DFT-r2SCAN gives trigonal EuLi2O4Si [P3121, trigonal] a K_0 of 98 GPa. DFT-r2SCAN gives monoclinic Mn4RuV [C2, monoclinic] a net magnetic moment μ of 0.00 μB per atom. r2SCAN+rVV10 predicts that trigonal BaCl6RbY [P-31c, trigonal] has an average net Bader charge per Rb atom of 0.88 e, an average net Bader charge per Ba atom of 1.63 e, an average net Bader charge per Y atom of 2.19 e and an average net Bader charge per Cl atom of -0.78 e. r2SCAN+rVV10 predicts that monoclinic Br5LaPu [P21/m, monoclinic] has a ΔH_f of -2.07 eV atom⁻¹. Measurements on MgSO4 (Cmcm) find a bulk modulus of 64.11 GPa (neutron powder diffraction to 6.4 GPa at room temperature). DFT-r2SCAN predicts that beta-magnesium sulfate has a band gap pressure coefficient of 88.5 meV/GPa, a calculated dE_g/d ln V of -3.39 eV, a calculated logarithmic volume derivative of the minimum direct bandgap of -2.71 eV and a B of 38.3 GPa. DFT-r2SCAN gives orthorhombic CoLa2Mg4Pt [Amm2, orthorhombic] a Curie point of 198 K, a mean-field ordering temperature of 287 K, a Curie–Weiss temperature of 287 K and a magnon bandwidth of 190 meV. DFT-r2SCAN predicts that triclinic AuBaF6 [P-1, triclinic] has a K_0 of 42 GPa. DFT-r2SCAN gives Y3SnS6 [Cmc21] an average net Bader charge per Y atom of 2.05 e, an average net Bader charge per Sn atom of 1.30 e and an average net Bader charge per S atom of -1.24 e. DFT-r2SCAN gives tetragonal CoFe2Hf3 [P4/mmm, tetragonal] a largest sphere-integrated spin magnetic moment of 1.33 Bohr magnetons. DFT-r2SCAN gives KCd2F6 [P-31m] a J_s of 0.072 T and a spin polarization at the Fermi level of -100 %. DFT-r2SCAN gives tetragonal ordered Hf1.5Zr0.5Pt [P4mm, tetragonal] a DOS at E_F of 0.46 per eV per atom. DFT-r2SCAN predicts that Sc6MnP2 [P-62m] has a d(log moment)/d(log volume) of 1.07 and a B of 77.4 GPa. DFT-r2SCAN gives tetragonal Ir3RhSi4Sr2 [P-4m2, tetragonal] a ratio of absorption cross-section to particle volume for a small sphere suspended in water at wavelengths of 400 to 700 nm of 21 μm²/μm³ and a ratio of absorption cross-section to particle volume for a small sphere suspended in water at wavelengths of 700 to 1350 nm of 5.4 μm²/μm³. DFT-r2SCAN gives Y3InO [I4/mmm] a shear modulus of 32.5 GPa, a Young's modulus of 84.8 GPa, a Poisson's ratio of 0.31, a D_calc of 5.65 g/cm³, a B of 72.5 GPa and a universal anisotropy factor A_U of 2.6. r2SCAN+rVV10 predicts that CsCuZrTeSe2 [Cmcm] has an EFG tensor eigenvalue V_zz for Te of 2.61 ×10²¹ V/m², a (V_xx − V_yy)/V_zz at the Te site of 0.01, an EFG tensor eigenvalue V_zz for Se of 7.14 ×10²¹ V/m² and a (V_xx − V_yy)/V_zz at the Se site of 0.58. DFT-r2SCAN gives orthorhombic BPt3 [P2221, orthorhombic] a calculated VBM–CBM gap of 0.00 eV. r2SCAN+SOC predicts that tetragonal K3NaSe8Sn3 [P4/nbm, tetragonal] has a valence-band spin splitting of 0.00 meV, a valence-band linear Rashba/Dresselhaus spin-splitting coefficient of 0.00 eV Å, a spin-splitting energy ΔE (CB) of 0.00 meV and a coefficient α of the linear-in-k spin splitting in the conduction band of 0.00 eV Å. DFT-r2SCAN gives tetragonal AgP2Pd7 [I4/mmm, tetragonal] a mean atoms-in-molecules (AIM) basin volume for Pd of 16.0 Å3, a mean atoms-in-molecules (AIM) basin volume for Ag of 15.5 Å3 and a mean atoms-in-molecules (AIM) basin volume for P of 12.6 Å3. r2SCAN+U predicts that tetragonal MnO6RuSn [P42nm, tetragonal] has a local magnetic moment on Mn of 2.75 Bohr magnetons and a local magnetic moment on Ru of -1.17 Bohr magnetons. DFT-r2SCAN predicts that tetragonal Al5PdSr [P4/mmm, tetragonal] has a reflectance at 450 nm of 60 %, a reflectance at 550 nm of 64 %, a reflectance at 633 nm of 63 % and a reflectance at 650 nm of 62 %. DFT-r2SCAN gives hexagonal PtSnTm [P-62m, hexagonal] a Drude plasma frequency of 3.13 eV, a square root of the mean-square Fermi velocity of 5.21 ×10⁵ m/s, a ρ·λ of 27.5 ×10⁻¹⁶ Ω m², a lowest Drude plasma frequency of 2.41 eV, a maximum Drude plasma frequency of 4.20 eV and a ρλ product along the best axis of 14.8 ×10⁻¹⁶ Ω m². DFT-r2SCAN gives orthorhombic Co4Ga3Mn [Pmmm, orthorhombic] a ratio of absorption cross-section to particle volume for a small sphere suspended in water at wavelengths of 400 to 700 nm of 13 μm²/μm³ and a ratio of absorption cross-section to particle volume for a small sphere suspended in water at wavelengths of 700 to 1350 nm of 5.3 μm²/μm³. DFT-r2SCAN gives rhombohedral AlBa2CuZn6 [R-3m, rhombohedral] a reflectance at 450 nm of 60 %, a reflectance at 550 nm of 63 %, a reflectance at 633 nm of 62 % and a reflectance at 650 nm of 62 %. DFT-r2SCAN predicts that ThCr2Si2-type Co2NdP2 has an EFG tensor eigenvalue V_zz for Co of -2.68 ×10²¹ V/m², a (V_xx − V_yy)/V_zz at the Co site of 0.00, a Co quadrupolar coupling constant C_Q (absolute value) of 27.2 MHz, a highest nuclear quadrupole resonance frequency of cobalt of 5.83 MHz, an EFG tensor eigenvalue V_zz for P of 5.69 ×10²¹ V/m² and a (V_xx − V_yy)/V_zz at the P site of 0.00.